DFT results

crystal  space group  system  functional  remark  result  measured
Co5Ag3  Pmm2  on the lattice of Co5Pd3  PBEsol+DMFT  -  largest long-lived d-shell local moment in the paramagnetic state 1.374 μB; largest instantaneous d-electron local moment 1.744 μB; quasiparticle mass renormalisation 3.467  -
monoclinic AgZnInSe3  Cm  -  PBEsol  -  E_f -0.45 eV per atom  -
trigonal Hf2VS4Se2  P3m1  -  rev-vdW-DF2  -  average volume per atom 21.9 Å³/atom  -
orthorhombic Cu3Ag2Sn  Amm2  uniaxial strain ∥ [100]: +3.6%, transverse dimensions constant  r2SCAN  -  electronic DOS in a window of about ±0.2 eV centered on the Fermi energy 0.294 states/eV per atom; energy difference ΔE with respect to the unstrained lattice 8.020 meV/atom; σ (uniaxial, tension positive) 4.508 GPa  -
trigonal Sb2SSe2  P-3m1  -  HSE03  -  computed E_gap 0.23 eV  Sb2SSe2 (alloy, Pnma): band gap = 1.25 eV (nanostructure, optical absorption)
monoclinic C5RuSe5  C2/c  under 2 GPa  PBEsol  -  harmonic average of the effective mass of holes over crystal directions 0.919 m0  -
tetragonal CoPt5  P4/mmm  -  PBEsol  -  E_f -0.04 eV per atom  -
monoclinic ZrTiN2  Cm  -  r2SCAN  -  electronic DOS in a window of about ±0.4 eV centered on the Fermi energy 0.391 states/eV per atom; configurational energy (C2 ordering taken as zero) -7.344 meV/atom  -
IrCo4Al5  P4/mmm  -  r2SCAN  -  electronic DOS in a window of about ±0.2 eV centered on the Fermi energy 0.404 states/eV per atom; G_VRH 134.5 GPa; Young's modulus (Voigt–Reuss–Hill average) 332.0 GPa; second-order elastic constant C11 346.3 GPa; second-order elastic constant C12 146.7 GPa; second-order elastic constant C13 130.7 GPa  -
monoclinic In8AlGaP6Sb4  C2  +3% [100]/[010] shear strain  r2SCAN  -  energy difference ΔE with respect to the unstrained lattice 3.004 meV/atom; τ 1.143 GPa  -
A15 Ti3Ir  -  under uniaxial strain of +1% in the [001] direction  r2SCAN+SOC  -  electronic DOS in a window of about ±0.2 eV centered on the Fermi energy 1.241 states/eV per atom; energy difference ΔE with respect to the unstrained lattice 0.141 meV/atom; σ (uniaxial, tension positive) 0.412 GPa  -
tetragonal BaVO2H  P4/mmm  -  PBEsol  -  average volume per atom 12.1 Å³/atom  -
orthorhombic InAl4N5  Imm2  -  PBEsol  -  CBM effective mass 0.28 m0  -
monoclinic CsKTi2O12I2  C2  biaxial ε∥ = +0.8%, (001) plane  HSE06  -  computed lowest direct band-gap energy E_dir 3.797 eV; energy difference ΔE with respect to the unstrained lattice 0.318 meV/atom; half-trace of the in-plane stress tensor (compression negative) 0.570 GPa  -
trigonal BeCd5Te6  P3m1  biaxial ε∥ = +1.2%, (11-20) plane  PBEsol  -  harmonic average of the effective mass of holes over crystal directions 0.203 m0; energy difference ΔE with respect to the unstrained lattice 1.873 meV/atom; half-trace of the in-plane stress tensor (compression negative) 0.844 GPa  -
triclinic C4H5NO4S  P-1  biaxial ε∥ = +1.5%, (001) plane  r2SCAN+rVV10  -  computed lowest direct band-gap energy E_dir 3.990 eV  -
rhombohedral HgGa4As4S  R3m  biaxial ε∥ = +2.4%, (10-10) plane  r2SCAN  doubtful: the gap is so narrow that the bands may be inverted  harmonic average of the effective mass of holes over crystal directions 0.068 m0  -
monoclinic Li3PSSe3  Cm  -  HSE06  -  computed E_gap 3.17 eV  -
monoclinic SrIn2O4  C2/m  -  evGW0@r2SCAN  -  computed E_gap 2.50 eV  SrIn2O4 (orthorhombic, Pnma): band gap = 3.8 eV (powder, UV-vis diffuse reflectance)
SrYMg4Pt2  Amm2  -  r2SCAN  -  average volume per atom 23.0 Å³/atom  -
PbNa2GeO4  I222  -  MACE-MPA-0 (machine-learned potential)  without LO-TO splitting  highest-frequency Γ mode without LO–TO splitting 659 cm-1  -
Hf3Sn  Pm-3n  on the lattice of Nb3Sn  HSE06  -  electronic DOS in a window of about ±0.2 eV centered on the Fermi energy 0.758 states/eV per atom  -
Ti3Al  P63/mmc  +1.2% biaxial strain in the (10-10) plane  HISS  -  energy difference ΔE with respect to the unstrained lattice 3.025 meV/atom; half-trace of the in-plane stress tensor (compression negative) 2.869 GPa  -
tetragonal Sc2Ge2O7  P43212  -  DSH  -  computed lowest direct band-gap energy E_dir 7.422 eV  -